DFT results

Task: estimate the DFT-r2SCAN result for hcp Cd.
Answer: calculated electronic band gap 0.0 eV
When it is measured, the band gap is 0 eV (a metal, no gap).

Task: estimate the HSE06+D3(BJ) result for monoclinic Te4O4SeS3 (space group Cm).
Answer: calculated electronic band gap 2.1 eV

Task: estimate the SCAN result for AlBAsSb (space group Pmm2) (+1% biaxial strain in the (001) plane).
Answer: calculated electronic band gap 0.0 eV

Task: estimate the HSE03 result for rhombohedral AgScSe2 (space group R-3m).
Answer: calculated electronic band gap 1.7 eV

Task: estimate the HSE06@PBE result for cubic LiZnN (space group F-43m) (under uniaxial strain of +1% in the [111] direction, other dimensions fixed).
Answer: calculated electronic band gap 1.9 eV
In experiments on unstrained LiZnN (F-43m), the band gap is 1.98 eV (photoacoustic spectroscopy).

Q: What does DSH give for cubic BaSrScSbO6 (space group F-43m)?
A: The calculated electronic band gap is 7.0 eV.

Q: What does DFT-HSE06 give for Sc2ZnGeN4 (space group I-4) (+2.4% biaxial strain in the (110) plane, other dimensions held)?
A: The calculated electronic band gap is 3.9 eV.

Task: estimate the DFT-HSE06 result for zinc-blende ZnSe (space group F-43m) (-1% biaxial strain in the (110) plane).
Answer: calculated electronic band gap 2.4 eV
Experimentally, unstrained ZnSe (zincblende, F-43m) has a band gap of 2.7 eV (298 K).

Q: What does DFT-HSE06 give for Sr3STe2 (space group I4/mmm)?
A: The calculated electronic band gap is 2.4 eV.

Task: estimate the r2SCAN+SOC result for monoclinic AlGa11 (space group Cm).
Answer: calculated electronic band gap 0.0 eV

Task: estimate the DFT-PBEsol result for trigonal CaPr2S3 (space group P-3m1).
Answer: calculated electronic band gap 0.0 eV

Q: What does DFT-HSE06 give for tetragonal Hg4S3Se (space group I4/mmm) (constrained to the Cd4S3Se lattice)?
A: The calculated electronic band gap is 0.0 eV.

Q: What does r2SCAN+D4 give for In2GaAlAs4 (space group Amm2)?
A: The calculated electronic band gap is 0.6 eV.

Q: What does DFT-HSE06 give for orthorhombic Ca2Rh2Hg (space group Immm)?
A: The calculated electronic band gap is 0.0 eV.

Task: estimate the r2SCAN+D4 result for orthorhombic SiC (space group I212121).
Answer: calculated electronic band gap 0.0 eV
As measured, SiC (phase not stated) has a band gap of 2.9 eV.

Task: estimate the optPBE-vdW result for monoclinic Hf2Zr2Se5Te3 (space group Pm).
Answer: calculated electronic band gap 0.0 eV

Task: estimate the PBEsol0 result for alpha-Ge3N4.
Answer: calculated electronic band gap 4.5 eV

Task: estimate the LDA+SOC result for tetragonal MgAg2GeS4 (space group P-42m).
Answer: calculated electronic band gap 0.5 eV

Task: estimate the HSE06+D3 result for triclinic YPSe4 (space group P-1).
Answer: calculated electronic band gap 2.2 eV

Q: What does WC give for AgScPbO4 (space group I-4) (on the lattice of AgScGeO4) (remark: doubtful: the gap is so narrow that the bands may be crossed or inverted)?
A: The calculated electronic band gap is 0.0 eV.

Q: What does SCAN give for cubic Sc6Ga2C (space group Fm-3m)?
A: The calculated electronic band gap is 0.0 eV.

Q: What does HSEsol give for rhombohedral SnGe2C (space group R3m)?
A: The calculated electronic band gap is 0.0 eV.

Task: estimate the MGGAC result for tetragonal Sn5C3Ge2 (space group I-4m2).
Answer: calculated electronic band gap 0.0 eV

Q: What does B3LYP give for orthorhombic BaSi6N8O (space group Imm2) ((001) plane strained biaxially by -3.6%, remaining dimensions unchanged)?
A: The calculated electronic band gap is 6.2 eV.

Q: What does DFT-r2SCAN give for orthorhombic La2MnCoSi6 (space group Amm2) ((001) biaxial strain, ε = -2.25%)?
A: The calculated electronic band gap is 0.0 eV.

Task: estimate the DFT-HSE06 result for tetragonal Zr2Pt2GaSb (space group I-42d) (+1.6% axial strain in the [110] direction).
Answer: calculated electronic band gap 1.3 eV

Q: What does BEEF-vdW give for trigonal ReWSe3Te (space group P3m1)?
A: The calculated electronic band gap is 0.0 eV.

Task: estimate the HISS result for trigonal MgZn2S2Te (space group P3m1).
Answer: calculated electronic band gap 1.8 eV

Task: estimate the PBEsol+SOC result for trigonal HfNb2V3N6 (space group P312).
Answer: calculated electronic band gap 0.0 eV

Task: estimate the DFT-r2SCAN result for cubic MnIr3 (space group Pm-3m).
Answer: calculated electronic band gap 0.0 eV

Task: estimate the rev-vdW-DF2 result for Pb2HgSnSe4 (space group P2/m).
Answer: calculated electronic band gap 0.0 eV

Q: What does DFT-HSE06 give for tetragonal Gd3GaO (space group P-4m2)?
A: The calculated electronic band gap is 0.0 eV.